At the GW (G₀W₀@PBE) level, monoclinic SnGe3Se3Te (Pm, monoclinic) shows a calculated bandgap energy of 0.5 eV.
According to revPBE, monoclinic SnInAg (Cm, monoclinic) (+2% equibiaxial strain in (010), other strain components zero) has a calculated bandgap energy of 0.0 eV.
At the HSEsol level, monoclinic TiSiN2O (Cc, monoclinic) (-0.5% strain applied along the [001] axis) shows a calculated bandgap energy of 3.8 eV.
According to PBEsol, orthorhombic NiPdCoSi6 (Imm2, orthorhombic) (+1.6% strain along [010], no Poisson relaxation) has a calculated bandgap energy of 0.0 eV.
At the LDA level, hexagonal ZrCl3 (zirconium(III) chloride) (P6_3/mcm, hexagonal) (-0.75% strain applied along the [1-100] axis) shows a calculated bandgap energy of 0.0 eV.
According to GFN1-xTB (tight binding), trigonal W4SSe7 (P3m1, trigonal) (biaxially strained by -1% in the (0001) plane) has a calculated bandgap energy of 1.1 eV.
At the PBE0 level, CO2 (P43212) shows a calculated bandgap energy of 9.6 eV.
According to PBEsol0, trigonal Ga4Te2SeS (P3m1, trigonal) (+2.4% equibiaxial strain in (0001), other strain components zero) (remark: doubtful: the step to a band edge, which was taken from another method's bands, may not hold here) has a calculated bandgap energy of 0.9 eV.
At the HSE06@PBE level, InI3 (P21/c) (+3% biaxial strain in the (001) plane, other dimensions held) shows a calculated bandgap energy of 3.1 eV. Experimentally, unstrained InI3 (P21/c) has a band gap of 2.71 eV (powder, diffuse reflectance).
At the GLLB-SC level, monoclinic TaSbO5 (Pm, monoclinic) shows a calculated bandgap energy of 3.0 eV.
According to PBEsol, rhombohedral AgNaClBr (R3m, rhombohedral) (+3% equibiaxial strain in (0001), other strain components zero) has a calculated bandgap energy of 2.0 eV.
According to HSE03, hexagonal GaB3N2P2 (P-6m2, hexagonal) (with the lattice vectors of AlB3N2P2) has a calculated bandgap energy of 0.9 eV.
At the HSEsol level, monoclinic ScYSi2O7 (C2, monoclinic) shows a calculated bandgap energy of 6.7 eV.
At the PBEsol level, LaYAl2O6 (I-42m) (-1.5% uniaxial strain along [001]) shows a calculated bandgap energy of 3.7 eV.
At the HSE06@PBE level, gamma-Zn3P2O8 (P21/c) shows a calculated bandgap energy of 5.7 eV.
At the PBE level, BaCaYBiO6 (F-43m) shows a calculated bandgap energy of 2.1 eV.